Computed values

Q: What does MS0 give for CsRbPdC<sub>2</sub> [#156] (remark: doubtful)?
A: The m<sub>h</sub>* (harmonic average over directions) is 0.603 mₑ.

Task: estimate the GGA-PBEsol result for InTaO<sub>4</sub> [#36] (remark: doubtful).
Answer: m<sub>h</sub>* (harmonic average over directions) 1.426 mₑ

Q: What does rVV10 give for C8H7PO2 [P21] (remark: doubtful)?
A: The m<sub>h</sub>* (harmonic average over directions) is 8.969 mₑ.

Q: What does PBEsol+U give for KZnN<sub>3</sub>O<sub>6</sub> [#146] (remark: doubtful)?
A: The m<sub>h</sub>* (harmonic average over directions) is 1.594 mₑ.

Task: estimate the optB88-vdW result for AsFCl2 [Cm] (P = 4 GPa).
Answer: m<sub>h</sub>* (harmonic average over directions) 1.267 mₑ

Q: What does EV93 give for AgSO3 [P21/m]?
A: The m<sub>h</sub>* (harmonic average over directions) is 1.388 mₑ.

Q: What does AM05 give for TlLiHgTe<sub>2</sub> [#119]?
A: The m<sub>h</sub>* (harmonic average over directions) is 0.304 mₑ, the Hill-averaged shear modulus G<sub>H</sub> is 8.74 GPa, the Young's modulus E in the Hill approximation is 23.82 GPa, the elastic constant C<sub>11</sub> is 52.14 GPa and the elastic constant C<sub>12</sub> is 12.57 GPa.

Task: estimate the LAK result for ScAl<sub>2</sub>GaN<sub>4</sub> [#65].
Answer: m<sub>h</sub>* (harmonic average over directions) 0.615 mₑ

Task: estimate the WC result for Ca<sub>2</sub>ZnO<sub>3</sub> [#164].
Answer: m<sub>h</sub>* (harmonic average over directions) 0.888 mₑ

Q: What does r²SCAN give for Ca2BiNbO6 [C2/m]?
A: The m<sub>h</sub>* (harmonic average over directions) is 0.535 mₑ.

Experiment gives WS2 (single layer, P63/mmc) a hole mass of 0.4 m_e (monolayer, film, 110 K, ARPES).
Task: estimate the rVV10 result for tungstenite (WS<sub>2</sub>) [#194].
Answer: m<sub>h</sub>* (harmonic average over directions) 0.678 mₑ

Task: estimate the rev-vdW-DF2 result for Sn<sub>3</sub>Br<sub>4</sub>I<sub>2</sub> [#164] (+2% biaxial strain in the (0001) plane, other dimensions held) (remark: doubtful).
Answer: m<sub>h</sub>* (harmonic average over directions) 1.161 mₑ